{"compound": "BiSe", "space_group": "Fm-3m", "method": "PET-MAD-S 1.6 (machine-learned potential)", "volume [Å³ per atom]": 28.8, "experiment": "volume = 26.87 Å³/atom (diffraction)"}
{"compound": "cubic barium titanate", "method": "r²SCAN", "remark": "doubtful: it includes the strain energy of another functional's geometry", "energy relative to the Amm2 structure [meV/atom]": 2.28}
{"compound": "monoclinic Ba4P2FCl", "space_group": "C2/m, No. 12", "method": "PBEsol", "remark": "doubtful", "hole mass (harmonic mean over directions) [m_e]": 1.364}
{"compound": "orthorhombic PtHfSi2", "space_group": "Pmmm, No. 47", "method": "PET-MAD-S 1.6 (machine-learned potential)", "remark": "doubtful", "volume [Å³ per atom]": 15.4}
{"compound": "GeSi13", "space_group": "R3m", "system": "-2% uniaxial strain along [1-100]", "method": "GFN1-xTB (tight binding)", "energy relative to the unstrained cell [meV/atom]": 3.417, "uniaxial stress, positive in tension [GPa]": -2.470}
{"compound": "rhombohedral ordered Hf0.75Ti0.25W2", "space_group": "R3m, No. 160", "method": "PBE", "volume [Å³ per atom]": 18.2}
{"compound": "K2TaNbO6", "space_group": "Amm2", "method": "LDA", "volume [Å³ per atom]": 19.0}
{"compound": "rhombohedral InSbSe2Te", "space_group": "R3m, No. 160", "method": "PET-MAD-S 1.6+D3(BJ) (machine-learned potential)", "bulk modulus [GPa]": 37}